At the r²SCAN level, ordered Ti0.5Zr0.5N (space group C2/m) shows a volume per atom of 11 A^3/atom.

According to SevenNet-0 (machine-learned potential), tin antimonide (space group P6/mmm) (2 + 2 superlattice) has a volume per atom of 29 A^3/atom. Measurements on SnSb (Fm-3m) find a volume of 28.79 Å³/atom (diffraction).

At the GGA-PBE level, ordered Ba0.5Sr0.5TiO3 (space group Pmm2) (2 + 2 superlattice) shows a volume per atom of 13 A^3/atom.

At the GGA-PBE level, AgYTe2 (space group I-42d) shows a volume per atom of 38 A^3/atom.

At the GGA-PBE level, NiAuMg2 (space group P4/mmm) shows a volume per atom of 16 A^3/atom.

At the MACE-MPA-0 (machine-learned potential) level, CuZnO2 (space group P3m1) shows a volume per atom of 12 A^3/atom.

At the PET-OMAD-S (machine-learned potential) level, TiWAlC (space group P63mc) shows a volume per atom of 13 A^3/atom.

At the PET-OMat-S (machine-learned potential) level, ZrHfTiPdSi4 (space group Pm) (1 + 1 superlattice) shows a volume per atom of 16 A^3/atom.

At the optB88-vdW level, NiSn (space group P63/mmc) shows a volume per atom of 18 A^3/atom. Experiment gives it a volume of 18.18 Å³/atom (diffraction).

According to MACE-MPA-0 (machine-learned potential), Fe2Co2NiPt (space group P4mm) (1 + 1 superlattice) has a volume per atom of 12 A^3/atom.

At the GGA-PBEsol level, cubic BaTiO3 (space group Pm-3m) shows a volume per atom of 13 A^3/atom. As measured, BaTiO3 (Pm-3m) has a volume of 12.89 Å³/atom (diffraction).

At the GGA-PBE level, ordered CoNiSi0.5Ge1.5 (space group Pm) (1 + 1 superlattice) shows a volume per atom of 13 A^3/atom.

At the GGA-PBE level, Ba2Ag2BiAs (space group P-6m2) (1 + 1 superlattice) shows a volume per atom of 32 A^3/atom.

At the MACE-MPA-0 (machine-learned potential) level, Na2TaNbO6 (space group R3) shows a volume per atom of 12 A^3/atom.

At the GGA-PBEsol level, ordered Ta0.5Nb0.5WGeSi3 (space group Pm) (1 + 1 superlattice) shows a volume per atom of 14 A^3/atom.

At the GFN1-xTB (tight binding) level, tungsten sulfoselenide (space group P-6m2) (2 + 2 superlattice) shows a volume per atom of 18 A^3/atom.